Computed values

When BaZr4(AsO4)6 [R-3] is calculated with r²SCAN, the formation energy per atom is -2.33 eV atom⁻¹.

We ran r²SCAN on Sc2MgTi4Ir5 [Immm] (without spin polarization) and found that its formation energy per atom is -0.80 eV atom⁻¹.

We ran rev-vdW-DF2 on Sr4Te3 [R-3m] and found that its formation energy per atom is -1.48 eV atom⁻¹.

We ran r2SCANh on LiPN2 [I-42d] and found that its formation energy per atom is -0.99 eV atom⁻¹.

We ran r²SCAN on SmNi2Sb2 [P4/nmm] and found that its formation energy per atom is -0.66 eV atom⁻¹.

When Ti4TaOs [P3m1] is calculated with r²SCAN, the formation energy per atom is -0.23 eV atom⁻¹.

We ran r²SCAN on Sc3Bi2Se [P-3m1] and found that its formation energy per atom is -1.13 eV atom⁻¹.

When Pr2N [P-3m1] is calculated with r²SCAN, the formation energy per atom is -0.96 eV atom⁻¹.

When Hf2Sb3Te [Cm] is calculated with r2SCAN+rVV10, the formation energy per atom is -0.60 eV atom⁻¹.

When CuMgV2O7 [P2/c] is calculated with r2SCAN+U, the formation energy per atom is -2.23 eV atom⁻¹.

When Ba4TiSn3Si12O36 [P312] is calculated with r²SCAN, the formation energy per atom is -2.97 eV atom⁻¹.

When Sb(N3)Cl4 [P21/c] is calculated with r2SCAN+rVV10, the formation energy per atom is -0.30 eV atom⁻¹.

We ran r2SCAN+rVV10 on PON [I212121] and found that its formation energy per atom is -1.32 eV atom⁻¹. Measurements on PON (alloy, I-42d) find a formation enthalpy of -371.7 kJ/mol, or -1.284 eV/atom (298 K, high-temperature solution calorimetry in sodium molybdate melt).

When ZnAlBS4 [I-4] is calculated with r2SCAN+rVV10, the formation energy per atom is -0.90 eV atom⁻¹.

When PbZr2O6 [P-31m] is calculated with B3LYP, the formation energy per atom is -2.66 eV atom⁻¹.

When MgCd7Te8 [F-43m] is calculated with HSEsol, the formation energy per atom is -0.60 eV atom⁻¹.